DFT results

| Crystal | Space group | System | Theory | Remark | Result | experiment |
|---|---|---|---|---|---|---|
| tetragonal Pb3Sn2SeTe4 | I4mm, no. 107 | at 3 GPa | r2SCAN | - | volume 31 Å³/atom | - |
| SrCd2SnSi | I4mm | - | r2SCAN | - | formation enthalpy -0.3 eV/atom | - |
| tetragonal Hf2NiAu | P4mm, no. 99 | on the lattice of Ti2NiAu | r2SCAN | - | ρ0λ within the basal plane 11.42 10⁻¹⁶ Ω m²; ρ × λ parallel to the c axis 14.31 10⁻¹⁶ Ω m² | - |
| α′-Ag3In | - | - | WC | - | volume 18 Å³/atom | volume = 17.79 Å³/atom (diffraction) |
| cubic HfRuNiAl | F-43m, no. 216 | - | r2SCAN | - | volume 15 Å³/atom | - |
| monoclinic SrCu2In5 | C2/m, no. 12 | - | PBEsol | - | formation enthalpy -0.2 eV/atom | - |
| Sr3OS2 | P-3m1 | - | TM | - | formation enthalpy -2.4 eV/atom | - |
| LiMoOsAl | F-43m | - | r2SCAN | - | lowest q = 0 optical phonon frequency ν_opt (minus sign if imaginary) 184.8 cm-1 | - |
| hexagonal MgZnAl | P-62m, no. 189 | - | LDA | - | volume 17 Å³/atom | - |
| orthorhombic Al3AsSb2 | Imm2, no. 44 | - | r2SCAN | - | electron band mass 0.36 m_e | - |
| monoclinic Mg3Te2S | Cc, no. 9 | - | r2SCAN | - | electron band mass 0.22 m_e | - |
| monoclinic Rb2SnZn2Te4 | C2/m, no. 12 | - | PBEsol+U | - | volume 33 Å³/atom | - |
| tetragonal In2Ga2BAs5 | I-4m2, no. 119 | +3% uniaxial strain along [110] | PBEsol | without LO-TO splitting | ω_max(Γ) 504 cm-1 | - |
| trigonal NaK2I3 | P-3m1, no. 164 | - | PBEsol | - | hole eff. mass (directional harmonic avg.) 0.961 m_e; polycrystalline shear modulus in the Voigt-Reuss-Hill approximation 6.79 GPa; Young's modulus (Voigt–Reuss–Hill average) 17.47 GPa; stiffness matrix element C11 21.34 GPa; stiffness matrix element C12 8.16 GPa | - |
| trigonal FrKAg2Te2 | P-3m1, no. 164 | - | PBEsol | - | θD from elastic constants 163.7 K | - |
| SrCaAgAs | F-43m | - | r2SCAN0 | doubtful: the step to a band edge, which was taken from another method's bands, may not hold here | calculated Eg^dir 0.917 eV | - |